{"compound": "2H-SiC", "system": "biaxial ε_∥ = -1%, (0001) plane", "lab value": "unstrained SiC (P63mc): volume 10.34 Å³/atom (diffraction)", "method": "PET-OMat-S+D3(BJ) (machine-learned potential)", "average volume per atom [Å^3/atom]": 10.1}
{"compound": "monoclinic HfSn3S8", "space_group": "C2/m, No. 12", "system": "biaxial ε_∥ = +1%, (100) plane", "method": "r2SCAN+D3(BJ)", "average electron effective mass [m₀]": 0.49}
{"compound": "orthorhombic Si5Ge2CSn2", "space_group": "Imm2, No. 44", "system": "at p = 3 GPa", "method": "DFT (PBEsol)", "N(E_F) [states/eV per atom]": 0.126}
{"compound": "monoclinic ordered In0.75Al0.25N", "space_group": "C2/m, No. 12", "method": "DFT (PBEsol)", "distance from aluminum to the closest atom in its first coordination shell [Å]": 2.061, "maximum distance from Al to its first-shell neighbors [Å]": 2.276}
{"compound": "HfSe2", "system": "sheet, +2.4% uniaxial strain in its plane, at right angles to a shortest lattice vector", "method": "MACE-MPA-0 (machine-learned potential)", "remark": "without LO-TO splitting", "ω_max(Γ) [cm-1]": 204}
{"compound": "orthorhombic In4Al2N3As3", "space_group": "Pmm2, No. 25", "system": "(001) biaxial strain, ε_∥ = -3%, ε_⊥ = 0", "method": "MACE-MPA-0 (machine-learned potential)", "remark": "doubtful: it relaxed to a cell whose proportions differ from the given one's by over 8%", "E_strain [meV atom⁻¹]": 20.33, "average in-plane stress (tensile positive) [GPa]": -5.990}
{"compound": "rhombohedral Hf2Si3C4Ge", "space_group": "R3m, No. 160", "system": "biaxial ε_∥ = +1.5%, (0001) plane", "method": "rev-vdW-DF2", "lattice constant a [Å]": 3.240, "unit-cell parameter c [Å]": 46.15, "density ρ [g cm⁻³]": 6.673, "average nearest-neighbor distance [Å]": 2.015, "distance from hafnium to the closest atom in its first coordination shell [Å]": 2.070, "maximum distance from Hf to its first-shell neighbors [Å]": 2.253}
{"compound": "monoclinic ordered Hf0.25Zr0.75O2", "space_group": "Pm, No. 6", "method": "HSE06@PBE", "theoretical E_g (direct) [eV]": 6.281}
{"compound": "tetragonal PrLuAgZn", "space_group": "P4mm, No. 99", "system": "using the PrScAgZn cell parameters", "method": "WC", "remark": "doubtful", "net spin moment [μB per atom]": 0.63}
{"compound": "ZrS2", "space_group": "Fm-3m", "method": "DFT (PBEsol)", "average volume per atom [Å^3/atom]": 19.7}
{"compound": "rhombohedral Pd3Cu3Sn2", "space_group": "R-3m, No. 166", "system": "using the Ni3Cu3Sn2 cell parameters", "method": "DFT (PBEsol)", "mean density of states in a window of roughly ±0.2 eV centred on E_F [states/eV per atom]": 0.320}
{"compound": "trigonal In3GaSe3S", "space_group": "P3m1, No. 156", "system": "biaxial ε_∥ = -1.2%, (0001) plane", "method": "vdW-DF-cx", "E_strain [meV atom⁻¹]": 1.832, "average in-plane stress (tensile positive) [GPa]": -1.031}
{"compound": "rhombohedral ordered InAs0.5Sb0.5", "space_group": "R3m, No. 160", "method": "DFT (PBE)", "average volume per atom [Å^3/atom]": 33.3}
{"compound": "α-PbO2-type TiO2", "system": "+1.6% axial strain along [001] at fixed cross-section", "lab value": "unstrained TiO2 (anatase, I41/amd): electron mass 1 m_e (smallest effective mass, slightly oxygen-deficient)", "method": "LAK", "remark": "doubtful", "average electron effective mass [m₀]": 2.05}
{"compound": "TiZrPTe2", "system": "two-dimensional structure, +2.4% in-plane uniaxial strain perpendicular to the shortest lattice vector", "method": "DFT (PBEsol)", "average nearest-neighbor distance [Å]": 2.639, "thickness between the outermost atoms [Å]": 6.409, "distance from titanium to the closest atom in its first coordination shell [Å]": 2.479, "maximum distance from Ti to its first-shell neighbors [Å]": 2.797, "transverse in-plane strain ε_trans [%]": -0.629}
{"compound": "NiO", "space_group": "R-3m", "system": "-1.2% uniaxial strain along [0001]", "lab value": "unstrained NiO (NaCl type, rhombohedrally distorted, R-3m): ordered moment 1.8 μB (for Ni)", "method": "DFT-LDA", "largest local spin magnetic moment μ_spin [μB]": 1.162}